DFT results

Q: What does HSE06@PBE give for a 2D sheet of W₂Se₃Te (uniaxial strain of +3% in the sheet plane, transverse to the shortest primitive vector) (remark: doubtful)?
A: The electron affinity is 3.42 eV.

Q: What does PBE give for rhombohedral LaLuAl₂O₆ [R32] (external pressure of 8 GPa)?
A: The atomic volume is 10.3 A^3/atom.

Task: estimate the PBEsol result for hexagonal RhCo [P6̄m2].
Answer: ΔH_f 0.07 eV/atom

Task: estimate the PBEsol+D3(BJ)-ATM result for tetragonal NaMgSb [P4/nmm].
Answer: stiffness matrix element C33 60.83 GPa, stiffness matrix element C44 13.19 GPa, Voigt-Reuss-Hill Poisson ratio ν_VRH 0.266, longitudinal wave velocity of the polycrystalline aggregate 3.926 km/s, transverse acoustic velocity v_T in polycrystalline form 2.216 km/s and Debye temperature Θ_D from the average sound velocity 249.1 K

As measured, HfN (Fm-3m) at ambient pressure has a volume of 11.53 Å³/atom (diffraction).
Q: What does LDA give for B1 hafnium mononitride (external pressure of 10 GPa)?
A: The atomic volume is 10.8 A^3/atom.

Q: What does HSE06 give for rhombohedral Ga₂NAs [R3m]?
A: The calculated VBM–CBM gap is 0.00 eV.

Task: estimate the r2SCAN result for zinc-blende mercuric selenide (under biaxial strain of +0.75% in the (001) plane).
Answer: E(ε) − E(0) 0.305 meV per atom and ⟨σ_∥⟩ (tension positive) 0.239 GPa

Task: estimate the PET-MAD-S 1.6 (machine-learned potential) result for Ge5Si3 [P3m1] (at 4 GPa) (remark: without LO-TO splitting).
Answer: highest Γ-point phonon frequency 503 cm^-1

Q: What does MACE-MPA-0 (machine-learned potential) give for trigonal InScO₃ [P3m1]?
A: The ΔH_f is -2.59 eV/atom.

Q: What does PBEsol give for tetragonal TiWRu₂ [P4/mmm]?
A: The atomic volume is 14.3 A^3/atom.

Q: What does PBEsol give for a 2D sheet of WMo₃O₁₂ (remark: doubtful: the gap is so narrow that the bands may be crossed or inverted)?
A: The calculated direct gap E_g,dir is 0.970 eV.

Task: estimate the r2SCAN result for Zr2MoHfSi4 [Pm].
Answer: ΔH_f -0.71 eV/atom

When unstrained TiN (Fm-3m) is measured, the volume is 9.51 Å³/atom (diffraction).
Q: What does GFN1-xTB (tight binding) give for hexagonal TiN (titanium mononitride) [P6₃/mmc] (+1% [112̄0] uniaxial strain)?
A: The atomic volume is 9.9 A^3/atom.

Q: What does MACE-MPA-0 (machine-learned potential) give for tetragonal NbO₂ (niobium dioxide) [I4₁/amd]?
A: The energy relative to the C2/m phase is -26.08 meV per atom.

Q: What does LDA give for PbAs2S2Te2 [R-3m]?
A: The atomic volume is 24.9 A^3/atom.

Q: What does MACE-MPA-0 (machine-learned potential) give for rhombohedral FeAu₄ [R3̄m]?
A: The atomic volume is 17.1 A^3/atom.